DFT results

compound; symmetry; case; functional; remark; result; measured
hexagonal YAgAl; P-62m, no. 189; -; DFT-LDA; doubtful: it includes the strain energy of another functional's geometry; formation energy per atom -0.47 eV atom⁻¹; -
Ag4Al5; I4/mmm; (100) surface, 12.8 Å film; HSE06 hybrid DFT; doubtful: it includes the strain energy of another functional's geometry; E_surf 0.77 J/m^2; -
KAlS2; C2; Pb substituting for Al (site 2 of 2), 1 in 8; HLE16; -; "calculated largest energy gap near the Fermi level 3.498 eV; calculated HOMO-LUMO energy gap ΔE_HL 0.610 eV"; -
Fe4Ge; I4/m; -; GGA-PBEsol; -; volume per atom 11.3 Å³/atom; -
rhombohedral ErHCl; R-3m, no. 166; -; r2SCAN+D3(BJ); -; formation energy per atom -1.82 eV atom⁻¹; -
orthorhombic Ag2In2GaSn3; C222, no. 21; -; r2SCAN+SOC; doubtful: the cell and its end members may not have kept one structure; mixing energy relative to Ag2In3Sn3 and Ag2Ga3Sn3 in the C222 structure 3.716 meV per atom; -
rhombohedral Ca3CoMnO6; R-3c, no. 167; neutral vacant oxygen site (Va_O), 44 atoms/cell; HISS; -; "calculated largest energy gap near the Fermi level 2.064 eV; calculated HOMO-LUMO energy gap ΔE_HL 2.064 eV; M_tot per cell 24 μ_B; largest single-site spin moment (m_max) 3.274 μ_B"; Ca3CoMnO6 (R-3c): band gap 1.73 eV (film, UV-visible absorption)
Au3In4Sb2; Immm; (100) surface, 9.3 Å film; HSE06 hybrid DFT; -; density of states within about 0.2 eV of the Fermi energy 0.283 states/eV per atom; -